Simulation summary

Q: What does r2SCAN meta-GGA give for moganite (SiO2) in C2/c, no. 15 (under uniaxial strain of -1% in the [001] direction)?
A: The cell volume per atom is 13 Å3/atom.
In experiments on unstrained SiO2 (C2/c), the volume is 12.67 Å³/atom (298 K, diffraction).

Task: estimate the DFT (PBE) result for NiAgAl3 in P3m1 (+1.2% biaxial strain in the (0001) plane).
Answer: cell volume per atom 16 Å3/atom